DFT results

According to r2SCAN+U, Fe2MoO6 (C2) has a calculated smallest direct band-gap energy Eg,dir of 2.62 eV.

At the DFT-HSE06 level, MgO (Fm-3m) shows a calculated smallest direct band-gap energy Eg,dir of 6.56 eV, a theoretical density of 3.61 g cm⁻³ and a formation energy ΔEcp relative to the most competing phases of -1505 meV/atom. Experimentally, it has a band gap of 7.7 eV (approximate) and a density of 3.58 g/cm³ (magnesia).

According to HSEsol, PbBr₂ (No. 14) has a calculated smallest direct band-gap energy Eg,dir of 3.64 eV and a theoretical density of 6.12 g cm⁻³. When PbBr2 (Pnma) is measured, the band gap is 4.1 eV (8 K, two-photon excitation spectroscopy) and the density is 6.676 g/cm³ (273 K).

According to r2SCAN+U, Mn2MoO4 (C2/c) has a calculated smallest direct band-gap energy Eg,dir of 0.98 eV.